DFT results

Within HSEsol, Ca₂ZnN₂ in No. 139 is found to have a volume per atom of 15.6 Å³ per atom. In experiments on it, the volume is 16.26 Å³/atom (diffraction).
Pd₂BiSe in No. 187 was studied in r²SCAN+rVV10, where its ΔHf equals -0.31 eV atom⁻¹.
Within r²SCAN, La₃Mg₃Ru₂ in No. 123 is found to have a ΔHf of -0.12 eV atom⁻¹.
BaIrAgH₆ in No. 216 was studied in PBEsol, where its ΔHf equals -0.33 eV atom⁻¹.
CdZn4Se4S in Imm2 was studied in G₀W₀@r²SCAN, where its calculated G0W0 band gap equals 2.61 eV.
RbInSb in P-3m1 was studied in r²SCAN+rVV10, where its volume per atom equals 44.8 Å³ per atom.
ScGeO3 in P-31m was studied in HSE06, where its total magnetic moment per atom equals 0.00 μB per atom.
rutile TiO₂ in No. 136 was studied in HSE06, where its calculated energy band gap equals 3.44 eV. When TiO2 (P42/mnm) is measured, the band gap is 3.0 eV (rutile, direct).